DFT results

r²SCAN+U run on Fe2P3O10 [P21/m], (1 2 0) surface plane finished: specific surface energy = 0.76 J/m²
r²SCAN run on rocksalt NiO finished: bulk modulus B = 218 GPa; vs experiment: bulk modulus 192 GPa (low-pressure distorted rock salt, powder, 295 K, synchrotron XRD in diamond anvil cell)